Calculated properties

Q: What does SCAN+rVV10 give for tetragonal Sc2NbAs3 (I4/mmm, tetragonal) (remark: doubtful: the cell isn't fully relaxed)?
A: The volume is 19.2 Å³ per atom.

Q: What does PET-OMat-S (machine-learned potential) give for InScN2 (P-3m1)?
A: The volume is 14.4 Å³ per atom.

Task: estimate the GGA-PBEsol result for Hg7Se6Te (R3m).
Answer: volume 29.8 Å³ per atom

Task: estimate the r2SCAN+D3(BJ) result for monoclinic C2H4N2S2 (P21/c, monoclinic).
Answer: volume 12.1 Å³ per atom

Q: What does r²SCAN give for CoNiAgSb4 (C2/m) (+1% biaxial strain in the (010) plane)?
A: The volume is 20.7 Å³ per atom.

Q: What does SevenNet-0 (machine-learned potential) give for monoclinic Cu2HfTe3 (C2/m, monoclinic) (ε_[100] = -1.2%, uniaxial)?
A: The volume is 25.4 Å³ per atom.
In experiments on unstrained Cu2HfTe3 (C2/m), the volume is 24.42 Å³/atom (diffraction).

Task: estimate the GGA-PBEsol result for orthorhombic HfNbZr2Ti4As4 (Amm2, orthorhombic).
Answer: volume 16.7 Å³ per atom

Q: What does r²SCAN give for trigonal GaAl2N2As (P3m1, trigonal)?
A: The volume is 13.9 Å³ per atom.

Q: What does LDA give for rhombohedral InSbS2 (R3m, rhombohedral)?
A: The volume is 24.1 Å³ per atom.

Q: What does GGA-PBEsol give for cubic Fe4PtPd (F-43m, cubic) (ε_[001] = -1%, uniaxial)?
A: The volume is 12.2 Å³ per atom.

Task: estimate the HSEsol result for Nb3InN (Cmcm).
Answer: volume 15.5 Å³ per atom

Task: estimate the PET-OMAD-S (machine-learned potential) result for orthorhombic Mg3MoN3 (Cmcm, orthorhombic) ((001)-plane biaxial strain: +0.8%) (remark: doubtful: it relaxed to a cell whose proportions differ from the given one's by over 8%).
Answer: volume 12.3 Å³ per atom